Calculated properties

- (11-20)-oriented CdZnSeTe surface [R3m], d$_{slab}$ = 6.4 Å: hybrid DFT (HSE06) theoretical minimum vertical band gap 2.469 eV
- (100)-oriented GaAl$_{2}$As$_{3}$ surface [Imm2], d$_{slab}$ = 6.1 Å: HSE06@PBE theoretical minimum vertical band gap 1.371 eV
- PAsO$_{4}$ [Pnma], nanosheet, 3L: HSE06@PBE theoretical minimum vertical band gap 6.030 eV
- (010)-oriented Ga$_{3}$PAs$_{2}$ surface [Imm2], d$_{slab}$ = 12.0 Å: DFT (LDA) theoretical minimum vertical band gap 0.973 eV
- Bi3SbTe6 [Cm], sheet, 1 layer: HSE06+D3(BJ) theoretical minimum vertical band gap 1.556 eV
- (10-10)-oriented wurtzite indium phosphide surface, d$_{slab}$ = 7.1 Å: DFT (r2SCAN) theoretical minimum vertical band gap 1.538 eV [experiment: InP (P63mc): band gap 1.42 eV (nanostructure, 300 K, photoluminescence)]
- epsilon-gallium telluride [P-6m2], nanosheet, 3L: hybrid DFT (HSE06) theoretical minimum vertical band gap 1.590 eV [experiment: GaTe (P63/mmc): smallest direct gap 1.45 eV (film, optical transmission)]
- GaAlN2 [P3m1], (11-20) surface, 6.3 Å film: DFT-PBE theoretical minimum vertical band gap 2.141 eV
- beta-mercury sulfide [F-43m]: HSE03 theoretical minimum vertical band gap 0.246 eV [experiment: HgS (F-43m): optical gap 0.54 eV (film, absorption edge from transmission and reflection)]
- Ga2AlAs3 [Imm2], (100) surface, 8.0 Å film: HSE06@PBE theoretical minimum vertical band gap 1.962 eV
- (110)-oriented 3C-aluminum nitride surface, d$_{slab}$ = 7.8 Å: PBE0@PBE theoretical minimum vertical band gap 4.626 eV [experiment: AlN (F-43m): smallest direct gap 5.93 eV (film, spectroscopic ellipsometry)]
- iridarsenite (iridium diarsenide), (010) facet, d$_{slab}$ = 12.2 Å: DFT (r2SCAN) (remark: doubtful: the gap is so narrow that the bands may be crossed or inverted) theoretical minimum vertical band gap 0.323 eV
- ZrSnS$_{4}$ [C2/m], nanosheet, 2L: rev-vdW-DF2 theoretical minimum vertical band gap 0.696 eV
- (010)-oriented SiGe surface [Cm], hydrogen-terminated film, 5.9 Å thick: PBE0@PBE theoretical minimum vertical band gap 2.791 eV
- Y$_{2}$O$_{3}$ (yttrium oxide), thin film exposing the (0001) face, approximately 10 Å thick: HSE06@PBE theoretical minimum vertical band gap 3.980 eV
- (110)-oriented zinc-blende titanium carbide surface [F-43m], d$_{slab}$ = 8.3 Å: hybrid DFT (HSE06) (remark: doubtful: the step to a band edge, which was taken from another method's bands, may not hold here) theoretical minimum vertical band gap 0.909 eV
- (11-20)-oriented InGaN$_{2}$ surface [P3m1], d$_{slab}$ = 5.0 Å: DFT (LDA) theoretical minimum vertical band gap 0.576 eV [experiment: In0.5Ga0.5N (alloy, wurtzite, P63mc): band gap 1.75 eV (film, 295 K, optical absorption)]
- CsI$_{3}$ (cesium triiodide) [Pnma], (010) facet, d$_{slab}$ = 10.2 Å: PBE0@PBE theoretical minimum vertical band gap 3.413 eV [experiment: bulk CsI3 (Pnma): band gap 1.79 eV (single crystal)]
- (10-10)-oriented B4 magnesium oxide surface, d$_{slab}$ = 11.4 Å: DFT-PBEsol theoretical minimum vertical band gap 3.009 eV [experiment: bulk MgO (rock-salt, Fm-3m): band gap 7.8 eV (approximate)]
- HfO2 [P42/nmc], (100) surface, 5.3 Å film: PBE0@PBE theoretical minimum vertical band gap 4.938 eV [experiment: bulk HfO2 (phase not stated): smallest direct gap 5.9 eV]
- YSc$_{2}$N$_{3}$, thin film exposing the (110) face, approximately 9 Å thick, {100} in cubic notation: r2SCAN0 theoretical minimum vertical band gap 1.960 eV
- Mg2CdHg2S2Te3 [Cm], (010) surface, 8.7 Å film: DFT (LDA) theoretical minimum vertical band gap 1.534 eV
- (11-20)-oriented NaLi$_{5}$P$_{2}$ surface [P3m1], d$_{slab}$ = 4.3 Å: hybrid DFT (HSE06) theoretical minimum vertical band gap 1.198 eV
- (010)-oriented Hg$_{3}$O$_{2}$Cl$_{2}$ surface [P2$_{1}$/c], d$_{slab}$ = 10.6 Å: HSE06@PBE (remark: doubtful: the cells may differ in a second way, such as a distortion that only some of them made, so their differences needn't come from the stated change) theoretical minimum vertical band gap 3.272 eV